K2Co(HPO3)2·2H2O (C2/m): calculated and measured properties

Volume: measured: 11.56 Å³/atom (295 K, diffraction) | calculated: DFT-r2SCAN 11.56 Å³/atom; r2SCAN+U 11.6 Å³/atom